Task: estimate the r²SCAN result for BaAlSiH (P3m1).
Answer: volume per atom 21 A^3/atom

Task: estimate the SevenNet-l3i5 (machine-learned potential) result for wurtzite magnesia (P6<sub>3</sub>mc, no. 186).
Answer: volume per atom 12 A^3/atom
Experiment gives MgO (Fm-3m) a volume of 9.35 Å³/atom (300 K, diffraction).

Task: estimate the PBEsol result for the calcium magnesium antimonide CaMg<sub>2</sub>Sb<sub>2</sub> (C2/m, no. 12).
Answer: volume per atom 28 A^3/atom
Experiment gives CaMg2Sb2 (P-3m1) a volume of 28.51 Å³/atom (diffraction).

Q: What does PBE give for O3-NaRhO<sub>2</sub> (R-3m, no. 166) ((0001) in-plane biaxial strain of +3%)?
A: The volume per atom is 12 A^3/atom.
As measured, unstrained NaRhO2 (R-3m) has a volume of 10.75 Å³/atom (diffraction).

Task: estimate the PBEsol result for NaInSe2 (C2/m).
Answer: volume per atom 24 A^3/atom
When NaInSe2 (R-3m) is measured, the volume is 23.79 Å³/atom (diffraction).

Task: estimate the PET-MAD-S 1.6 (machine-learned potential) result for antiperovskite Na<sub>3</sub>OCl ((001) in-plane biaxial strain of +1%).
Answer: volume per atom 18 A^3/atom
In experiments on unstrained Na3OCl (Pm-3m), the volume is 18.18 Å³/atom (diffraction).

Q: What does optB88-vdW give for HgTe (F-43m) (at 2 GPa)?
A: The volume per atom is 34 A^3/atom.
In experiments on HgTe (F-43m) at ambient pressure, the volume is 34.01 Å³/atom (diffraction).

Q: What does optB86b-vdW give for B<sub>2</sub>NAs (P-4m2, no. 115)?
A: The volume per atom is 10 A^3/atom.

Q: What does PBEsol give for GaAl<sub>2</sub>BN<sub>4</sub> (I-42m, no. 121) ((100) in-plane biaxial strain of +0.8%)?
A: The volume per atom is 9 A^3/atom.

Q: What does PET-OMat-S (machine-learned potential) give for CsCl-type LiAg (Pm-3m)?
A: The volume per atom is 16 A^3/atom.
As measured, it has a volume of 15.90 Å³/atom (diffraction).

Q: What does rev-vdW-DF2 give for AlB2-type niobium diboride (at 4 GPa)?
A: The volume per atom is 9 A^3/atom.

Task: estimate the vdW-DF result for NaNCO (R3m, no. 160) ((11-20) in-plane biaxial strain of -1%).
Answer: volume per atom 15 A^3/atom
Experimentally, unstrained NaNCO (R3m) has a volume of 13.93 Å³/atom (diffraction).